DFT results

With HSE06, we obtain for Rh₂Pd (space group P3̄m1) a theoretical band gap E_g of 0.00 eV.

Calculations on Ta₂Mo₃(110) surface (space group P4/mmm) (9.0 Å film) with HSE12s yield a theoretical band gap E_g of 0.00 eV.

With r²SCAN, we obtain for TiMnS₄ (space group C2/m) a theoretical band gap E_g of 0.00 eV.

Calculations on BiSbOS₂ (space group Cm) with DD-r²SCANH yield a theoretical band gap E_g of 2.06 eV.

With PBEsol, we obtain for Mg₂PdGa₃(101̄0) surface (space group P6₃/mmc) (13.6 Å film) a theoretical band gap E_g of 0.00 eV.

With MS0, we obtain for NaICl₂ (space group P6₃/mmc) a theoretical band gap E_g of 2.00 eV.

Calculations on a film with its surfaces parallel to the (100) planes of HfRhPtIn (about 8 Å thick) with r²SCAN yield a theoretical band gap E_g of 0.00 eV.

With HSE06, we obtain for FeCo4Pd3Pt3Cu (space group Pm) (remark: doubtful: the cell isn't fully relaxed) a theoretical band gap E_g of 0.00 eV.

Calculations on Sr₂SiO₄ (strontium orthosilicate) (space group Fddd) with DD-r²SCANH yield a theoretical band gap E_g of 7.33 eV.

With PBEsol, we obtain for VNiPtSi3 (space group I212121) a theoretical band gap E_g of 0.00 eV.

With BEEF-vdW, we obtain for ZrCl₂Br₂ (space group P2/c) a theoretical band gap E_g of 3.01 eV.

With r²SCAN, we obtain for ordered In₀.₄Ga₀.₆P₀.₈As₀.₂ (space group Cm) a theoretical band gap E_g of 1.25 eV.

With LDA, we obtain for Na₂CdSiS₄ (space group I4̄2m) a theoretical band gap E_g of 2.54 eV.

Calculations on ordered Ba₀.₅Ca₀.₅Rh₃Ge₂ (space group P6/mmm) with HSEsol yield a theoretical band gap E_g of 0.00 eV.

With HSE06, we obtain for Rb₃Na₆SbAs₂O₁₂ (space group I222) a theoretical band gap E_g of 4.84 eV.

With PBEsol, we obtain for In₂AlAs₃(010) surface (space group Imm2) (6.3 Å film) a theoretical band gap E_g of 0.39 eV.

With HSE06, we obtain for the (010) surface of Pd4Au3Sn2 (space group C2/m) (4.1 Å film) a theoretical band gap E_g of 0.00 eV.

With rMS-RPBEl, we obtain for Hf₂CN (space group I4₁/amd) a theoretical band gap E_g of 0.00 eV.

With HSEsol, we obtain for a (0001) film of AuCu2Sn4 (about 9 Å thick (on the ordered crystal's own axes), with In for the outermost Sn) a theoretical band gap E_g of 0.00 eV.

Calculations on the (100) surface of CsAgBiCl6 (space group C2) (10.7 Å film) with HSE06 yield a theoretical band gap E_g of 0.00 eV.

With LDA, we obtain for LaYO2Te (space group I4mm) a theoretical band gap E_g of 1.62 eV.

Calculations on MgScZn₃(001) surface (space group Cmcm) (6.5 Å film) with WC yield a theoretical band gap E_g of 0.00 eV.

Calculations on CoCu₅Sn₆(112̄0) surface (space group R3̄) (7.0 Å film) with r²SCAN yield a theoretical band gap E_g of 0.00 eV.

With PBEsol, we obtain for a film with its surfaces parallel to the (111) planes of Fr₂PtI₆ (about 13 Å thick (on the ordered crystal's own axes)) a theoretical band gap E_g of 0.72 eV.

With HSEsol, we obtain for ZnCN2 (space group R-3m) a theoretical band gap E_g of 3.36 eV. When ZnCN2 (I-42d) is measured, the band gap is 4.32 eV (indirect gap).

With PBEsol, we obtain for Nb₄ZnC₂As (space group Amm2) a theoretical band gap E_g of 0.00 eV.

Calculations on Mg2AgPd3Al4 (space group P1) with AM05 yield a theoretical band gap E_g of 0.00 eV.

With r²SCAN0, we obtain for CaF₂ (calcium fluoride) (space group Fm3̄m) a theoretical band gap E_g of 10.45 eV. Measurements on it find a band gap of 12.1 eV.

With PBEsol, we obtain for NiSbO₄ (space group I4₁md) a theoretical band gap E_g of 0.00 eV.

Calculations on Y₂CoZn(110) surface (space group Fm3̄m) (9.6 Å film) with HSE06 yield a theoretical band gap E_g of 0.00 eV.

With evGW0@r²SCAN, we obtain for MgMnTe₂ (space group P4̄m2) (remark: not the ground state) a theoretical band gap E_g of 2.94 eV.

With r²SCAN+rVV10, we obtain for CoPtCu₄(112̄0) surface (space group P3̄m1) (7.8 Å film) a theoretical band gap E_g of 0.00 eV.